{"compound": "Ba4PBiSe", "space_group": "I4mm", "method": "DFT-PBEsol", "hole mass (harmonic mean over directions) [m_e]": 0.536}
{"compound": "Pd3AuIn5Sn3", "space_group": "Cm", "method": "SevenNet-0 (machine-learned potential)", "formation energy [eV/atom]": -0.39}
{"compound": "Sc2HfZr3Zn6", "space_group": "I4mm", "method": "PET-OMat-S (machine-learned potential)", "volume [Å³/atom]": 18.5}
{"compound": "Ta2Si", "space_group": "I4/mcm", "system": "+2.4% uniaxial strain along [110]", "method": "DFT (r2SCAN)", "mean transverse strain [%]": -0.600}
{"compound": "MnCo2Ge", "space_group": "Fm-3m", "system": "-0.8% biaxial strain in the (001) plane", "method": "DFT (r2SCAN)", "density of states within about 0.2 eV of the Fermi level [states/eV per atom]": 0.316, "mean Fermi velocity [10⁵ m/s]": 5.401, "spin polarisation near the Fermi level [%]": 79.43, "largest spin moment on one atom [μB]": 3.243, "energy relative to the unstrained cell [meV/atom]": 1.431, "mean in-plane stress, positive in tension [GPa]": -2.384, "experimental value": "unstrained MnCo2Ge (Fm-3m): ordered moment = 3.25 μB (for Mn, XMCD)"}
{"compound": "Pb3SiO", "space_group": "Pm-3m", "method": "DFT-PBEsol", "remark": "without LO-TO splitting", "highest zone-center phonon [cm-1]": 131}
{"compound": "Cs3SO4F", "space_group": "I4/mcm", "method": "SevenNet-0 (machine-learned potential)", "volume [Å³/atom]": 22.3}
{"compound": "beta-manganese monoboride", "method": "LDA (VWN)", "magnetic moment [μB/atom]": 0.87, "experimental value": "saturation moment per atom = 0.9153 μB (polycrystal, 96.2% dense, 5 K, SQUID magnetometry)"}
{"compound": "In2WO6", "space_group": "I-42m", "method": "r2SCAN0", "calculated smallest direct gap [eV]": 5.050}
{"compound": "ScIrCoGe", "space_group": "F-43m", "system": "at 15 GPa", "method": "DFT-PBEsol", "magnetic moment [μB/atom]": 0.25}
{"compound": "KBaSb", "space_group": "F-43m", "method": "LAK", "formation energy [eV/atom]": -0.90}
{"compound": "PtIn2GeO6", "space_group": "R3", "system": "+3.6% uniaxial strain along [0001], other dimensions held", "method": "MACE-MPA-0 (machine-learned potential)", "uniaxial stress, positive in tension [GPa]": 7.879}
{"compound": "Cs3TaSe4", "space_group": "I-42m", "method": "optB88-vdW", "hole mass (harmonic mean over directions) [m_e]": 2.093}
{"compound": "MgGe2I6", "space_group": "C2/m", "method": "MS-PBEl", "electron effective mass [m_e]": 0.44}
{"compound": "Zn2Pb2GeO8", "space_group": "C2/m", "system": "on the lattice of Zn2Sn2GeO8", "method": "DFT (r2SCAN)", "remark": "doubtful", "hole mass (harmonic mean over directions) [m_e]": 3.893}
{"compound": "NiCu3Al", "space_group": "I4mm", "system": "at 7.5 GPa", "method": "DFT (r2SCAN)", "density of states within about 0.2 eV of the Fermi level [states/eV per atom]": 0.403}
{"compound": "YRh2Al2", "space_group": "I4/mmm", "method": "MACE-MPA-0 (machine-learned potential)", "lowest optical phonon at the zone centre (negative if imaginary) [cm⁻¹]": 96.72}
{"compound": "PbGe3C2", "space_group": "P3m1", "system": "-0.75% biaxial strain in the (11-20) plane", "method": "CHGNet 0.3.0 (machine-learned potential)", "remark": "doubtful: it relaxed to a cell whose proportions differ from the given one's by over 8%", "volume [Å³/atom]": 18.5}
{"compound": "Ba2FePbO6", "space_group": "P4/mmm", "method": "MACE-MPA-0 (machine-learned potential)", "volume [Å³/atom]": 14.8}
{"compound": "Ce2FeGe4", "space_group": "Amm2", "system": "-2% uniaxial strain along [100]", "method": "DFT-PBEsol", "longest distance from Fe to its first shell of neighbours [Å]": 2.358, "mean transverse strain [%]": 0.529}
{"compound": "Al7P2As4Sb", "space_group": "R3m", "system": "at 4 GPa", "method": "TM", "volume [Å³/atom]": 21.7}
{"compound": "C18H14N2O2Se2", "space_group": "P21/c", "method": "HSE06+D3(BJ)", "calculated band gap [eV]": 2.52}
{"compound": "Mg2Hg5S5Se2", "space_group": "Cm", "method": "DFT-PBEsol", "formation energy [eV/atom]": -0.52}
{"compound": "Zr2HgAl", "space_group": "Cmmm", "method": "PET-OMat-S (machine-learned potential)", "bulk modulus [GPa]": 102}